DFT-r2SCAN gives SbFeO2F2 (C2/c) (at a pressure of 6 GPa) a highest spin moment of any atom of 4.150 μB. DFT-HSE06 predicts that Ge2V2Te5 (P-3m1) (at the lattice parameters of Ge2Sb2Te5) has a highest spin moment of any atom of 2.464 μB. LDA (VWN) predicts that O3-CrNaO2 (R-3m) (at the lattice parameters of NaMoO2) has a highest spin moment of any atom of 2.568 μB. SCAN predicts that M'-type TaGdO4 has a highest spin moment of any atom of 6.830 μB. PBE+U predicts that GdLaB12 (P4/mmm) has a highest spin moment of any atom of 6.890 μB. DFT-PBE gives CuZnF4 (Cmmm) a highest spin moment of any atom of 0.855 μB. r2SCAN+D3(BJ) gives CrI2 (P2_1) (ε_biax = +4.5% in the (010) plane, all other strains zero) a highest spin moment of any atom of 3.841 μB and an average in-plane stress (tensile positive) of 2.172 GPa. Experimentally, unstrained CrI2 (Cmc21) has an ordered moment of 2.95 μB (for Cr, 8 K, time-of-flight neutron powder diffraction). DFT-PBE gives CuGd2O4 (I4/mmm) (ε_biax = +3% in the (001) plane, all other strains zero) a highest spin moment of any atom of 6.772 μB, a strain energy per atom of 27.38 meV/atom and an average in-plane stress (tensile positive) of 10.84 GPa. vdW-DF-cx gives MoHfO4 (P4/mmm) (remark: not the ground state) a highest spin moment of any atom of 1.682 μB. DFT-HSE06 gives GdAuSn (F-43m) (on the lattice of ScAuSn) a highest spin moment of any atom of 6.890 μB. HSE03 gives V6O13 (C2/m) (-1.5% biaxial strain in the (001) plane) a highest spin moment of any atom of 0.806 μB. r2SCAN+rVV10 predicts that MnPS3 (C2/m) has a highest spin moment of any atom of 4.375 μB. Measurements on it find an ordered moment of 4.43 μB (for Mn, by neutron diffraction). DFT-r2SCAN gives Cd2Mn3O8 (C2/m) a highest spin moment of any atom of 2.960 μB. DFT-PBE predicts that low-temperature 4H-MnSrO3 ((001)-plane biaxial strain: +1.5%) (remark: not the ground state) has a highest spin moment of any atom of 2.772 μB. In the lab, unstrained MnSrO3 (4-layer polytype, C2221) shows an ordered moment of 2.27 μB (for Mn, neutron powder diffraction). DFT-PBE predicts that spherocobaltite (CoCO3) (remark: not the ground state) has a highest spin moment of any atom of 2.606 μB. PBE+U predicts that PbCrCuO4 (C2/m) has a highest spin moment of any atom of 2.930 μB. DFT-PBE predicts that Mn2AsCl (P4mm) has a highest spin moment of any atom of 4.041 μB. DFT-r2SCAN gives 6H-Ir2FeBa3O9 a highest spin moment of any atom of 3.970 μB. HSEsol gives perovskite NiKF3 a highest spin moment of any atom of 1.746 μB. Measurements on it find an ordered moment of 2.2 μB (perovskite, for Ni). DFT-PBE predicts that a freestanding sheet of Bi2FeSe4 (isotropic in-plane strain of +3%) has a highest spin moment of any atom of 0.002 μB. DFT-r2SCAN gives TaNiLiO4 (C2) a highest spin moment of any atom of 1.710 μB. HSE03 gives rutile MnF2 (P42/mnm) (+3.6% biaxial strain in the (001) plane) (remark: not the ground state) a highest spin moment of any atom of 4.654 μB. As measured, unstrained MnF2 (rutile, P42/mnm) has an ordered moment of 5 μB (for Mn). DFT-HSE06 gives monoclinic Cr3Te4 a highest spin moment of any atom of 3.644 μB. Measurements on it find an ordered moment of 2.68 μB (monoclinic, single crystal, for Cr, 3 K, field-dependent magnetization M(H)). PBE+U predicts that Al2Ga6OsEu2 (P4/mmm) has a highest spin moment of any atom of 6.670 μB. PBE+U predicts that Fe3KRb2O6 (P-1) has a highest spin moment of any atom of 4.210 μB. DFT-r2SCAN predicts that Mn2SSe (R-3m) (+3% biaxial strain in the (0001) plane) has a highest spin moment of any atom of 4.378 μB, a strain energy per atom of 14.26 meV/atom and an average in-plane stress (tensile positive) of 4.118 GPa. DFT-PBEsol predicts that Fe2ZnS4 (Fd-3m) has a highest spin moment of any atom of 0.909 μB. DFT-PBE gives Na2H4NiSe2O10 (P-1) ((100)-plane biaxial strain: -1%) a highest spin moment of any atom of 1.604 μB, a strain energy per atom of 0.746 meV/atom and an average in-plane stress (tensile positive) of -0.815 GPa. DFT-HSE06 gives a freestanding sheet of TaZrMoSe6 a highest spin moment of any atom of 2.085 μB. DFT-r2SCAN gives CrNaOF3 (P2_1) a highest spin moment of any atom of 2.290 μB. DFT-r2SCAN gives NiAgCaF6 (P-31c) a highest spin moment of any atom of 1.850 μB. DFT-PBE gives Re2Co3B3C2 (Imm2) a highest spin moment of any atom of 0.730 μB.